{"compound": "rutile MgF2", "system": "(100) face, 4.7-Å-thick slab", "method": "HSE06@PBE", "theoretical band-gap energy [eV]": 8.57, "measured": "bulk MgF2 (P42/mnm): band gap 12.4 eV (reflectance)"}
{"compound": "Ag2PbGeS4", "space_group": "Aem2", "method": "r²SCAN", "N(E) within ~0.4 eV of EF [states/eV per atom]": 0.100}
{"compound": "ScGaAs2", "space_group": "P3m1", "method": "r²SCAN", "theoretical band-gap energy [eV]": 1.21}
{"compound": "MgZn3Ge4O12", "space_group": "C2", "method": "MACE-MPA-0 (machine-learned potential)", "Hill-averaged shear modulus GH [GPa]": 35.03, "Hill-averaged Young's modulus [GPa]": 88.99, "highest phonon frequency at q = 0 for the cell used in the calculation [cm^-1]": 799.8, "ΔH_mix relative to MgGeO3 (C2/c) and ZnGeO3 (C2/c) [meV per atom]": -1.463, "Hill-averaged Poisson ratio": 0.270, "speed of sound (longitudinal, polycrystalline) [km s⁻¹]": 4.826}
{"compound": "IrCo4", "space_group": "C2/m", "method": "PET-OMat-S (machine-learned potential)", "remark": "without LO-TO splitting", "highest optical phonon frequency at Γ [cm^-1]": 247}
{"compound": "La3CuGeSe7", "space_group": "P63", "system": "As_Se (site 1 of 3), substitution level 1/14", "method": "PW91", "remark": "doubtful: it includes the strain energy of another functional's geometry", "substitutional energy [eV]": 2.05}
{"compound": "Hf4ZrN5", "space_group": "I4/mmm", "system": "O substituting for N (next to 2 Hf and 4 Zr), 10% O", "method": "LAK", "N(E) within ~0.4 eV of EF [states/eV per atom]": 0.310}
{"compound": "ordered Sc2In0.5Ga0.5", "space_group": "P-6m2", "method": "MACE-MPA-0 (machine-learned potential)", "elastic stiffness constant C44 [GPa]": 51.09}
{"compound": "TiTaSi4", "space_group": "F222", "system": "V_Si^0 (14-fold site), 36-atom cell, chemical potentials of the pure elements", "method": "r²SCAN", "formation energy [eV]": 2.12}
{"compound": "ScAu2", "space_group": "I4/mmm", "system": "(001) surface, 4.4 Å film", "method": "r²SCAN", "workfunction [eV]": 4.56}
{"compound": "Ag3Cu3Sn2", "space_group": "Pm", "method": "PBE+rVV10L", "remark": "doubtful: it includes the strain energy of another functional's geometry", "E_f [eV/atom]": 0.02}
{"compound": "Hf2WTiO8", "space_group": "Cmmm", "method": "LDA", "remark": "doubtful", "N(E) within ~0.4 eV of EF [states/eV per atom]": 0.511}
{"compound": "In5NP3As", "space_group": "Imm2", "system": "(010) surface, 8.2 Å film", "method": "PET-OMat-S (machine-learned potential)", "surface energy per unit area [J/m²]": 0.54}
{"compound": "Sn6As3I2Cl", "space_group": "C2/m", "system": "neutral I-on-As antisite (site 2 of 2), 36-atom cell", "method": "r²SCAN", "N(E) within ~0.4 eV of EF [states/eV per atom]": 0.193}
{"compound": "LiAlF4", "space_group": "P-43m", "system": "(110) face, 11.7-Å-thick slab", "method": "PBEsol", "surface energy per unit area [J/m²]": 0.29}
{"compound": "FeAl", "space_group": "Pm-3m", "system": "(110) face, 8.0-Å-thick slab", "method": "PBEsol", "workfunction [eV]": 4.65}
{"compound": "HfSi7C8", "space_group": "Pm", "system": "neutral C vacancy (site 7 of 8), 32-atom cell", "method": "r²SCAN", "average nearest-neighbor outward relaxation at the defect site [Å]": 0.004, "displacement d_max of the most displaced host atom [Å]": 0.354}
{"compound": "BSb", "system": "thin (110)-oriented layer, approximately 8 Å thick, with P on the outermost Sb sites", "method": "LDA", "remark": "doubtful: the gap is so narrow that the bands may be crossed or inverted", "theoretical band-gap energy [eV]": 0.14}
{"compound": "L10 AuCu", "method": "PBEsol", "E_f [eV/atom]": -0.06, "measured": "formation enthalpy -18 kJ/mol (at 320 K, by liquid tin solution calorimetry)"}
{"compound": "Ti2WAl9", "space_group": "P4/mmm", "system": "Si_Al (site 3 of 4), substitution level 1/18", "method": "PET-MAD-S 1.6 (machine-learned potential)", "substitutional energy [eV]": 0.38}
{"compound": "η2-AlCu", "space_group": "C2/m", "system": "(100) surface, 8.9 Å film", "method": "EAM (force field)", "surface energy per unit area [J/m²]": 1.20}
{"compound": "ordered Mo0.25W0.75S2", "space_group": "Imm2", "system": "V_W^0 (site 2 of 2), 24-site supercell", "method": "PBE+D3(BJ)", "average nearest-neighbor outward relaxation at the defect site [Å]": -0.010, "displacement d_max of the most displaced host atom [Å]": 0.422}
{"compound": "YSc2AlN4", "space_group": "R3m", "system": "O_i^0, 32-atom cell, chemical potentials of the pure elements", "method": "vdW-DF2", "remark": "doubtful: it includes the strain energy of another functional's geometry", "formation energy [eV]": 0.88}
{"compound": "GdScO3", "space_group": "P-3m1", "method": "B3LYP", "maximum spin magnetic moment on a single atom [μ_B]": 6.809}